DFT results

We ran HSE06 on Sb2P9 in C2/c and found that its computed band gap is 1.9 eV. When ScB3C3 in R-3c is calculated with r2SCAN, the ρ_calc is 2.62 g/cm³, the energy relative to the most stable decomposition products is 94 meV per atom, the cohesion energy is 6.80 eV atom⁻¹ and the electronic density of states at the Fermi level N(E_F) is 0.09 per eV per atom. We ran r2SCAN on the (100) surface of cubic Laves phase TiCr2 (no spin) and found that its surface energy γ is 3.3 J/m². When the (2-1-13) surface of aluminum molybdenum oxide Al3MoO6 in R3 is calculated with r2SCAN+U, the surface energy γ is 1.8 J/m². We ran r2SCAN on Sc2Zr2Mn3Ni3Ru2 in P-6m2 and found that its ΔE_f is -0.4 eV atom⁻¹. We ran HSE06 on ordered Li4Sr1.5Ca1.5Si2N6 in P2 and found that its computed band gap is 3.4 eV. We ran r2SCAN on TiTa3Os4Ir4Zn3Al in P-43m and found that its B_0 is 273 GPa. In the lab, In2O3 (cubic bixbyite, Ia-3) shows an optical gap of 3.75 eV. We ran HSE06 on indium(III) oxide (In2O3) in R-3m and found that its computed min. direct gap is 2.42 eV. When the (134) surface of Ag5MgBeAl5Te12 in P1 is calculated with r2SCAN, the surface energy γ is 0.4 J/m². We ran r2SCAN+rVV10 on CaAl12Si4O27 in P-3 and found that its modulus of elasticity in shear is 143 GPa and its Young's modulus (Y) is 356 GPa. When the nickel zinc boride Ni12Zn4B in Im-3m is calculated with r2SCAN, the ΔE_f is -0.1 eV atom⁻¹. We ran r2SCAN+D4 on CuAl2O3(OH) in P21/c and found that its magnetization M is 0.0 μB per atom. In the lab, Co2(SeO3)F2 (Pnma) shows a volume of 12.16 Å³/atom (293 K, diffraction). We ran r2SCAN+U on Co2(SeO3)F2 in Pnma and found that its V/N is 12 Å³/atom. In experiments on CdS (F-43m), the volume is 24.81 Å³/atom (diffraction). We ran HSEsol on rock-salt cadmium sulphide and found that its V/N is 20 Å³/atom. When LiB6C in Amm2 is calculated with r2SCAN, the ρ_calc is 2.34 g/cm³, the energy relative to the most stable decomposition products is -35 meV per atom and the cohesion energy is 6.07 eV atom⁻¹. When BaSi (Cmcm) is measured, the formation enthalpy is -100.2 kJ/mol (powder, Knudsen effusion vapour pressures). We ran r2SCAN on barium monosilicide (BaSi) in P2_12_12_1 and found that its ΔE_f is -0.5 eV atom⁻¹. When Ba3Sr6Mg6Cu6As4P8 in C2/m is calculated with HSE06, the computed band gap is 1.1 eV. Measurements on Mg (P63/mmc) find a volume of 23.24 Å³/atom (diffraction). When α-magnesium is calculated with r2SCAN+rVV10, the V/N is 22 Å³/atom. When AgSc15O15(SeO3)7(SeO4) in P1 is calculated with r2SCAN, the computed band gap is 2.1 eV. We ran r2SCAN+rVV10 on the (0001) surface of barium lead telluride BaPbTe2 in R-3m and found that its surface energy γ is 0.5 J/m². When ordered CaSn1.5Ge0.5P2 in R-3m is calculated with r2SCAN, the degree of elongation of the equilibrium particle shape is 1, the degree of flatness of the equilibrium particle shape is 1.57, the Wulff area ratio A_{hkl}/A_total for the dominant form is 52 %, the weighted surface energy of the Wulff shape is 0.31 J/m², the energy of formation of a 5 nm nanocrystal is -0.314 eV atom⁻¹ and the equilibrium morphology sphericity is 0.83. We ran r2SCAN on the cobalt scandium sulfide CoScS in F-43m and found that its ρ_calc is 5.25 g/cm³, its energy relative to the most stable decomposition products is 566 meV per atom and its cohesion energy is 4.73 eV atom⁻¹. We ran HSE06 on KGaAs2O7 in P-1 and found that its computed min. direct gap is 5.15 eV. We ran r2SCAN+rVV10 on Sr5Ir4As4Br2F4 in I4mm and found that its magnetization M is 0.0 μB per atom. We ran G0W0 from r2SCAN on WP8O14 in R-3m (start: r²SCAN) and found that its lowest direct E_g^QP (G0W0 from r2SCAN) is 4.63 eV and its difference between the direct and fundamental band gaps (G0W0 from r2SCAN) is 0.04 eV. When Na7Cu2Ag2TlAs4 in Cm is calculated with r2SCAN+rVV10, the magnetization M is 0.0 μB per atom. When the (100) surface of strontium monogermanide (SrGe) in P2_1/c is calculated with r2SCAN, the surface energy γ is 0.5 J/m². We ran r2SCAN+rVV10 on the lithium yttrium telluride Li3Y5Te8 in R-3m and found that its B_0 is 46 GPa. We ran r2SCAN on Hf4As8O27 in P1 and found that its magnetization M is 0.0 μB per atom. Experiment gives Au (Fm-3m) a density of 19.32 g/cm³ (cast) and a cohesive energy of 368 kJ/mol, or 3.81 eV per atom (heat of sublimation). When Au in P63/mmc is calculated with r2SCAN+rVV10, the ρ_calc is 18.98 g/cm³, the energy relative to the most stable decomposition products is 0 meV per atom, the cohesion energy is 3.81 eV atom⁻¹ and the electronic density of states at the Fermi level N(E_F) is 0.27 per eV per atom. When orthorhombic CsPbCl3 in Pnma is calculated with HSE06, the computed min. direct gap is 3.13 eV and the computed E_gap with SO coupling is 1.96 eV. When Ba3Sc2Te2O12 in Pn-3m is calculated with r2SCAN, the modulus of elasticity in shear is 97 GPa and the Young's modulus (Y) is 240 GPa.